First-principles data

When NaFeHfS3 (P-1) is calculated with r²SCAN, the energy of formation is -1.4 eV per atom.
We ran HSE06 on Ti₂Pr₂O₅S₂ (I4/mmm, No. 139) (remark: 4f levels left out) and found that its calculated band gap is 2.0 eV.
We ran r²SCAN+U on Ni₂K₃O₄ (P2₁/m, No. 11) and found that its mean Bader charge (K) is 0.82 e, its mean Bader charge (Ni) is 1.06 e and its mean Bader charge (O) is -1.15 e.
When gamma-MnO(OH) (P21/c) is calculated with r²SCAN+U, the bulk modulus is 109 GPa. In experiments on MnO(OH) (P21/c), the bulk modulus is 86 GPa (powder, synchrotron X-ray diffraction in a diamond anvil cell to 12.7 GPa).
When FrMn4O8 (C2/m) is calculated with HSE06, the sizes of the largest moments within atomic spheres (Mn) is 3.30 μB.
We ran r²SCAN on Zn₁₅Mg₂Y₂ (R-3m, No. 166) and found that its field gradient Vzz (Mg) is -0.05 ×10²¹ V/m², its field gradient's asymmetry (Mg) is 0.00, its quadrupole coupling size (Mg) is 0.219 MHz and its highest NQR line (Mg) is 0.066 MHz.
When Co7Al3 (C2/m) is calculated with r²SCAN, the elastic constant (C46) is -27.0 GPa.
We ran r²SCAN on MgCuBi₂Ba₂F₁₄ (C2/c, No. 15) and found that its sizes of spin moments (with spin-orbit coupling, Cu) is 0.77 μB and its net spin moment (with spin-orbit coupling) is 1.00 μB per formula unit.
We ran r²SCAN on Zn₉Pt₂Sr (I4₁/amd, No. 141) and found that its nearest neighbours (Pt–Zn) is 2.59 Å and its nearest neighbours (Sr–Zn) is 3.35 Å.
We ran r²SCAN on Zn₂Hf₃Sc₂ (R3m, No. 160) and found that its reflectance (450 nm) is 55 %, its reflectance (550 nm) is 57 %, its reflectance (633 nm) is 55 % and its reflectance (650 nm) is 55 %.
When GaAg₂Mg (P4/mmm, No. 123) is calculated with r²SCAN, the nearest neighbours (Ag–Ga) is 2.86 Å and the nearest neighbours (Mg–Ag) is 2.86 Å.
When GaIrNi₃ (P2₁/c, No. 14) is calculated with r²SCAN, the site moments (Ir) is 0.44 μB.
When Sn₆Ru₄Y (I-42m, No. 121) is calculated with r²SCAN, the wavelength (dip in reflectance) is 610 nm and the reflectance (dip in reflectance) is 43 %.
When C₄H₉NO₂ (C2/c, No. 15) is calculated with r²SCAN with spin–orbit coupling, the valence spin splitting is 0.00 meV, the valence spin splitting coefficient α is 0.00 eV Å, the conduction spin splitting is 0.00 meV and the conduction spin splitting coefficient α is 0.00 eV Å.
We ran r²SCAN on AuPd₅Sb (P4/mmm, No. 123) and found that its states at the Fermi level is 0.43 per eV per atom.
When Ga₆Fe₆Ca (Immm, No. 71) is calculated with r²SCAN, the states at the Fermi level per eV per atom of its element (Ca 3d) is 0.42, the states at the Fermi level per eV per atom of its element (Fe 3d) is 0.73, the states at the Fermi level per eV per atom of its element (Ga 4s) is 0.031 and the states at the Fermi level per eV per atom of its element (Ga 4p) is 0.28.